cubic aluminum antimonide | HSEsol | E$_{f}$ -0.26 eV per atom [measured: formation enthalpy = -50.4 kJ/mol]
Ba3 Ir1 O5 (space group No. 123) | r²SCAN | K$_{0}$ 111 GPa
TlNb6Te8 (space group P-3) | r²SCAN | K$_{0}$ 68 GPa
S3 Sc1 Y2(10-12) surface (space group No. 164) | PBEsol | γ$_{surf}$ 0.63 J m⁻²
α-Ga$_{4}$GeO$_{8}$ | r2SCANh | net spin moment 0.00 μ_B/atom
Cu2 Mg1 S2 Se2 Si1 (space group No. 5) | HSE06 | valence band complexity factor N$_{v}$*K* from HSE06 1.1 | smallest principal hole effective mass (HSE06) 1.02 m_e | maximum effective mass of holes over all directions with the HSE06 hybrid functional 1.17 m_e | smallest HSE06 direct gap between the top two valence bands near the band edge 0.04 eV | assured hole Fermi surface complexity factor (HSE06) 1.1 | assured hole DOS mass m$_{dh}$ calculated with the HSE06 hybrid functional 1.15 m_e
NiAs-type palladium monotelluride(10-10) surface | r²SCAN | oxygen adsorption energy calculated with the r²SCAN functional 2.04 eV | CO adsorption energy (r2SCAN) -0.73 eV | E$_{ads}$(O) − E$_{ads}$(CO) (r²SCAN) 2.772 eV
Ba2HoSbO6 (space group Fm-3m) | r2SCAN+rVV10 | K$_{0}$ 153 GPa